Calculated properties

- C8H5BrN4 in P-1, 3 GPa: vdW-DF3-opt2 atomic volume 9.6 A^3/atom
- Y3PBi2 in P-3m1: DFT (PBEsol) atomic volume 27.2 A^3/atom
- LaFCl2 in R3m, under uniaxial strain of +0.5% in the [1-100] direction: PET-MAD-S 1.6+D3(BJ) (machine-learned potential) atomic volume 23.2 A^3/atom
- W2NbTa in Pmmm: r2SCAN meta-GGA atomic volume 16.8 A^3/atom
- cubic double perovskite ZnUBa2O6: HSE06 hybrid DFT atomic volume 14.8 A^3/atom
- RhCo4Ga5 in P4/mmm, -0.5% uniaxial strain along [001]: DFT (PBEsol) atomic volume 11.8 A^3/atom
- Bi2TmO4Cl in P4/mmm: HSE06 hybrid DFT atomic volume 16.5 A^3/atom; vs measured: volume 16.29 Å³/atom (diffraction)
- D022 Al3Nb, (110) biaxial strain, ε = +1%: r2SCAN meta-GGA atomic volume 16.0 A^3/atom
- Al7MgCaSr in P-4m2, 4 GPa: r2SCAN meta-GGA atomic volume 20.8 A^3/atom
- AuMgBaSi2 in I-4m2: r2SCAN meta-GGA atomic volume 21.9 A^3/atom
- CdAs2 in I4122, +2% biaxial strain in the (110) plane: DFT (PBEsol) atomic volume 25.3 A^3/atom
- Sr3Ru2Se7 in I4/mmm: MACE-MPA-0 (machine-learned potential) (remark: doubtful: it relaxed to a cell whose proportions differ from the given one's by over 8%) atomic volume 24.6 A^3/atom
- Nb2Mo5 in C2/m: HSE06 hybrid DFT atomic volume 16.0 A^3/atom
- PbZrN2 in I-42d: r2SCAN meta-GGA atomic volume 18.6 A^3/atom
- MgHg5SeTe5 in P3m1: DFT-LDA atomic volume 33.0 A^3/atom
- Ni3PtSe6 in R3: r2SCAN+rVV10 atomic volume 17.9 A^3/atom